When monoclinic wolframite-type CuWO4 (space group P2/c) is calculated with Boltzmann equation in r²SCAN+U (remark: without scattering by spins), the ratio of maximum to minimum directional lattice thermal conductivity at room temperature from the Boltzmann transport equation with r2SCAN+U is 1.85, the lattice thermal conductivity along the least conductive direction at room temperature (BTE, r2SCAN+U) is 5.00 W/mK and the κl,avg at room temperature from r²SCAN+U is 6.93 W/mK. We ran HSE06+D3 on Ag2CdSnSe2S2 (space group C2) and found that its calculated Eg (direct) is 1.09 eV, its crystallographic density Dx is 5.52 g/cm³ and its E_compound − E_competing phases is 24 meV atom⁻¹. We ran r2SCAN meta-GGA on Cs2ZrSe3 (space group Cmcm) and found that its crystallographic density Dx is 4.32 g/cm³, its E_compound − E_competing phases is -72 meV atom⁻¹ and its cohesion energy is 4.08 eV/atom. We ran r²SCAN's bands fitted to HSE06's (with spin-orbit coupling) on AgCuInGaTe4 (space group I-4) and found that its Eg of the adopted band structure in HSE06 with spin-orbit interaction is 1.07 eV. We ran strained cells' stresses (r²SCAN+rVV10) on Ag2MgSiSe4 (space group I-4) and found that its longitudinal elastic stiffness given to AMSET is 71 GPa. When CaCdO2 (space group P4/mmm) is calculated with HSE06 hybrid DFT, the calculated band gap is 1.79 eV. In experiments on Cd0.5Ca0.5O (alloy, Fm-3m), the optical gap is 2.83 eV. When Cs2Cu2TiSe4 (space group P42/mcm) is calculated with r2SCAN meta-GGA, the magnetization M is 0.00 μB/atom. We ran r2SCAN meta-GGA on TiV2 (space group I4/mmm) and found that its highest magnetic moment on any atom is 1.78 μB, its saturation magnetization is 0.00 T, its Fermi-level spin polarization magnitude is 0.00 % and its energetic preference for ferromagnetism over the lowest-lying alternative ordering is -99 meV per magnetic atom. We ran rev-vdW-DF2 on Ba2InO (space group Cmcm) and found that its magnetization M is 0.00 μB/atom. When hexagonal Y2O2S (space group P-3m1) is calculated with HSE06 hybrid DFT, the average volume per atom is 16.3 Å³/atom. We ran r2SCAN meta-GGA on Cu9S5 (space group R-3m) and found that its average volume per atom is 14.7 Å³/atom. When it is measured, the volume is 15.33 Å³/atom (diffraction). When the (021) surface of HgTl5Te2 (space group Pbam) is calculated with r2SCAN meta-GGA, the γ_surf is 0.23 J/m². When Sc4PtGe3 (space group Pmm2) is calculated with r2SCAN meta-GGA, the crystallographic density Dx is 6.42 g/cm³, the E_compound − E_competing phases is 37 meV atom⁻¹, the cohesion energy is 5.16 eV/atom and the Fermi-level density of states is 0.59 per eV per atom. We ran r²SCAN with spin-orbit coupling on Y4NiAu3 (space group Amm2) and found that its mean spin-splitting energy ⟨ΔE⟩ at EF (r²SCAN) is 56 meV. When rock salt RbI (space group Fm-3m) is calculated with r²SCAN+rVV10, the largest longitudinal-mode acousto-optic figure of merit is 28.80 10⁻¹⁵ s³/kg, the highest value of the Brillouin figure n⁷p²/(ρv) is 228.8 10⁻⁹ m² s/kg and the pressure coefficient of the mean refractive index is 35.50 10⁻³ per GPa. When CsCuO (space group Cmcm) is calculated with HSE06 hybrid DFT, the ω_max(Γ) in HSE06 without LO-TO splitting is 613 cm⁻¹, the HSE06 IIR of the most intense line is 234 km/mol per formula unit, the HSE06 total integrated infrared absorption intensity per unit volume is 6.48 km/mol per Å³, the relative contribution of the most intense peak to the total infrared intensity at the HSE06 level is 45 % and the wavenumber of the most intense infrared band calculated with HSE06 is 581 cm⁻¹.